Calculations on the palladium diselenide(001) surface in Pa-3, #205 (slab thickness = 6.3 Å) with r2SCAN meta-GGA yield an ionization potential (IP) of 5.31 eV.
Calculations on a two-dimensional crystal of gallium(II) sulfide in R-3m, #166 (layer number N = 1) with vdW-DF yield an ionization potential (IP) of 6.10 eV. In experiments on GaS (P63/mmc), the ionisation energy is 6.5 eV (ultraviolet photoemission in ultrahigh vacuum).
Calculations on the (10-10) surface of wurtzite ZnO in P63mc (5.7 Å film) with DFT-LDA yield an ionization potential (IP) of 6.28 eV. In experiments on the (10-10) surface of ZnO (P63mc), the ionisation energy is 8 eV ((10-10) face).
With HSE06@PBE, we obtain for the rutile-type silica(110) surface (slab thickness = 6.0 Å) an ionization potential (IP) of 9.50 eV. Experiment gives SiO2 (amorphous) an ionisation energy of 9.4 eV.
With r2SCAN meta-GGA, we obtain for a two-dimensional crystal of In4Se3S (remark: doubtful) an ionization potential (IP) of 6.27 eV.
Calculations on a two-dimensional crystal of GeSSe in P3m1, #156 (3L) with HSE06 hybrid DFT (remark: doubtful: the step to a band edge, which was taken from another method's bands, may not hold here) yield an ionization potential (IP) of 6.42 eV.
With rVV10, we obtain for a two-dimensional crystal of platinum disulfide in P-3m1, #164 (3L) an ionization potential (IP) of 5.57 eV.
With LAK, we obtain for a (110)-cut slab of lead selenide (slab thickness of about 9 Å) an ionization potential (IP) of 4.91 eV.